DFT results

crystal & space group & system & expt. & functional & remark & result \\
\hline
ordered W0.5Mo0.5S2 & - & freestanding sheet, +1% in-plane uniaxial strain perpendicular to the shortest lattice vector & - & PBEsol & - & lattice parameter along the a axis 3.137 Å; b lattice parameter 5.500 Å; avg. NN distance rNN 2.395 Å; thickness d from the bottommost to the topmost atom 3.117 Å; minimum first-shell coordination distance d_min of Mo 2.393 Å; d_max from Mo to its first coordination shell 2.407 Å \\
rhombohedral Al3 O8 Sc1 Zn2 & No. 166 & - & - & MACE-MPA-0 (machine-learned potential) & - & average volume per atom 10.4 Å3/atom \\
orthorhombic ordered Pd2Ge0.5Si0.5 & No. 31 & - & - & AM05 & - & D(E) averaged from about 0.4 eV below to about 0.4 eV above EF 0.196 states/eV per atom \\
hexagonal In1 S1 & No. 187 & - & In1 S1 (Pnnm): volume = 23.29 Å³/atom (diffraction) & LDA & - & average volume per atom 25.0 Å3/atom \\
MgZnO2 & R3m & +1% biaxial strain in the (0001) plane & - & rigid-ion Morse (force field) & - & elastic strain energy 1.709 meV/atom; mean in-plane stress σ∥ (positive = tensile) 2.283 GPa \\
tetragonal Hf1 O8 V3 & No. 115 & - & - & LDA & - & D(E) averaged from about 0.4 eV below to about 0.4 eV above EF 0.568 states/eV per atom; spin polarization ratio near the Fermi energy 84.20 %; maximum atom-resolved spin moment 0.843 μ_B \\
HfZr & P-6m2 & at 6 GPa & - & PET-OMAD-S (machine-learned potential) & - & average volume per atom 20.8 Å3/atom \\
ilmenite-type MnGeO3 & R-3 & - & - & WC & - & computed Eg 1.07 eV \\
tetragonal Bi1 Ni1 O3 & No. 99 & - & - & PBE & - & lattice parameter along the a axis 3.774 Å; lattice parameter c 4.140 Å; theoretical density 8.890 g/cm^3; avg. NN distance rNN 2.010 Å \\
TaWS4 & - & sheet & - & PBE & - & electron work function 5.79 eV \\
trigonal Al1 Pd2 Si2 & No. 164 & with the lattice vectors of Co2AlSi2 & - & PBEsol & - & D(E) averaged from about 0.2 eV below to about 0.2 eV above EF 0.242 states/eV per atom \\
Mo1 Re1 Se4 & - & freestanding sheet & - & PBE & - & D(E) averaged from about 0.2 eV below to about 0.2 eV above EF 0.416 states/eV per atom \\
HfZrTi2Si4 & Pm & +1.5% uniaxial strain along [001] & - & PET-OMAD-S (machine-learned potential) & - & elastic strain energy 1.814 meV/atom; stress along the uniaxial loading direction (positive for tension) 2.347 GPa \\
C15 ZrMo2 & No. 227 & ε_[110] = -1.6%, uniaxial & unstrained ZrMo2 (Laves, Fd-3m): band gap = 0 eV (a metal, no gap) & r2SCAN+rVV10 & - & computed Eg 0.00 eV \\
WZrN2 & P63/mmc & - & - & PET-OMat-S (machine-learned potential) & - & lowest Γ-point phonon frequency excluding acoustic modes (imaginary reported as negative) 82.22 cm^-1 \\
orthorhombic Nb3 O8 W1 & No. 65 & - & - & SevenNet-0 (machine-learned potential) & doubtful: it relaxed to a cell whose proportions differ from the given one's by over 8% & average volume per atom 12.4 Å3/atom \\